Computed values

In2GaAl2Sb5 [Imm2], (100) surface, 9.1 Å film by DFT (PBE) => calculated smallest direct gap 0.890 eV
NaLiGeTeO₆ [R3, No. 146] by MACE-MPA-0 (machine-learned potential) => elastic constant C44 11.54 GPa, highest zone-centre vibration of the computed cell 665.0 cm⁻¹, Poisson's ratio (Hill average) 0.253, longitudinal speed of sound in a polycrystal 4.585 km/s, transverse speed of sound in a polycrystal 2.635 km/s, elastic Debye temperature 375.6 K
2H-TaS₂, 2D sheet, 2 layers by DFT-LDA => work function 6.1 eV; vs measured: TaS2 (P63/mmc): work function = 5.6 eV
TiPt₂Te₂Se₄, 2D sheet by revPBE (remark: doubtful) => electron affinity 4.2 eV